Simulation summary

When a free-standing 2D crystal of BrGaS [Pmn2_1] (3L) is calculated with HISS+SOC, the ionization potential (IP) is 7.8 eV. We ran HSE12s on the (10-11) facet of calcium zirconate (CaZrO3) [R-3] (thickness t = 9.2 Å) and found that its ionization potential (IP) is 6.4 eV. When the (100) facet of AlInS2 [C2] (thickness t = 5.0 Å) is calculated with hybrid DFT (HSE06), the ionization potential (IP) is 6.1 eV. When the (11-20) facet of copper gallium telluride (CuGaTe2) [P3m1] (thickness t = 8.5 Å) is calculated with mBEEF, the ionization potential (IP) is 4.9 eV. We ran DFT (r2SCAN) on a sheet of TiSnPtSe6 [P312] (1 layer) and found that its ionization potential (IP) is 5.9 eV. We ran hybrid DFT (HSE06) on the (010) facet of AgBr4H2Rb [I222] (thickness t = 12.1 Å) and found that its ionization potential (IP) is 6.8 eV. When the (100) facet of BeHg3S4 [I-42m] (thickness t = 8.4 Å) is calculated with r2SCAN+D3(BJ), the ionization potential (IP) is 6.5 eV. We ran vdW-DF on the (10-11) facet of indium(III) telluride (In2Te3) [R-3c] (thickness t = 9.2 Å) and found that its ionization potential (IP) is 5.4 eV. When the (010) facet of HgPb2S5Sn2 [Cm] (thickness t = 6.2 Å) is calculated with DFT (PBEsol), the ionization potential (IP) is 4.6 eV. We ran hybrid DFT (HSE06) on the (101) surface of anatase TiO2 [I41/amd] (14.0 Å film) and found that its ionization potential (IP) is 8.5 eV. As measured, it has an ionisation energy of 8.07 eV ((101) face, photoelectron spectroscopy). When a free-standing 2D crystal of orthorhombic silicon diphosphide [Pnma] (1-layer-thick film) is calculated with r2SCAN+D3(BJ), the ionization potential (IP) is 5.9 eV. We ran DFT (r2SCAN) on the (110) surface of ZnPo [F-43m] (20.0 Å film) and found that its ionization potential (IP) is 4.9 eV. When a sheet of Hf2ZrS4Se2 [C2] (3 layers) is calculated with r2SCAN+D3(BJ), the ionization potential (IP) is 6.4 eV. When a (11-20)-cut slab of CeCu2LiP2 (t ≈ 8 Å, outermost Ce atoms replaced with La) is calculated with DFT (r2SCAN), the ionization potential (IP) is 3.2 eV. When the (0001) facet of hexagonal potassium bismuthide [P6_3/mmc] (thickness t = 10.9 Å) is calculated with r2SCAN+SOC, the ionization potential (IP) is 2.1 eV. We ran hybrid DFT (HSE06) on the (010) surface of NaLiTe [Pnma] (9.1 Å film) and found that its ionization potential (IP) is 5.1 eV. We ran r2SCAN+rVV10 on the (11-20) facet of potassium hexafluorobromate (KBrF6) [R-3m] (thickness t = 3.8 Å) and found that its ionization potential (IP) is 8.5 eV. We ran hybrid DFT (HSE06) on the (110) facet of BCaN3Sr2 [P4/mmm] (thickness t = 7.8 Å) and found that its ionization potential (IP) is 3.2 eV. When the (110) facet of sodium nickel oxide (NaNiO2) [P2_1/c] (thickness t = 11.7 Å) is calculated with r2SCAN+rVV10, the ionization potential (IP) is 4.2 eV. We ran hybrid DFT (HSE06) on the (010) facet of GeSi5 [P2_1/m] (H-capped slab of thickness 5.8 Å) and found that its ionization potential (IP) is 5.2 eV. When the (100) surface of Cd5S4Te [I-4m2] (4.2 Å film) is calculated with DFT (r2SCAN), the ionization potential (IP) is 5.5 eV. We ran PBEsol+U on the (001) facet of copper(II) hexafluorozirconate (CuZrF6) [C2/m] (thickness t = 12.4 Å) and found that its ionization potential (IP) is 9.0 eV. When a (100)-cut slab of Br5PRb2 (around 12 Å in thickness, indices relative to the ordered structure's axes, outermost Br exchanged for Cl) is calculated with HLE17, the ionization potential (IP) is 7.2 eV. When the (010) facet of I5LiNa4 [Immm] (thickness t = 12.7 Å) is calculated with hybrid DFT (HSE06), the ionization potential (IP) is 6.6 eV. When the (010) facet of CaCd2Cs2S4 [C2/m] (thickness t = 4.2 Å) is calculated with DFT (r2SCAN), the ionization potential (IP) is 4.5 eV. We ran hybrid DFT (HSE06) on the (001) facet of InPoRb [Cmcm] (thickness t = 5.5 Å) and found that its ionization potential (IP) is 3.7 eV. We ran hybrid DFT (HSE06) on the (11-20) facet of FrLuS2 [R-3m] (thickness t = 9.9 Å) and found that its ionization potential (IP) is 4.4 eV. When the (11-20) facet of potassium lanthanum sulfide (KLaS2) [R-3m] (thickness t = 6.4 Å) is calculated with DFT (LDA), the ionization potential (IP) is 4.3 eV. When the (110) facet of half-Heusler RhSbTi (thickness t = 8.6 Å) is calculated with r2SCAN+D3(BJ)-ATM, the ionization potential (IP) is 4.3 eV. When the (010) facet of cadmium telluride (CdTe) [Pbca] (thickness t = 18.4 Å) is calculated with DFT (PBEsol), the ionization potential (IP) is 5.3 eV. In the lab, CdTe (F-43m) shows an ionisation energy of 5.7 eV. When a sheet of Zr3Se4Te2 is calculated with HISS, the ionization potential (IP) is 5.8 eV. We ran DFT (LDA) on a free-standing 2D crystal of Bi2SSe2 (remark: doubtful) and found that its ionization potential (IP) is 6.5 eV.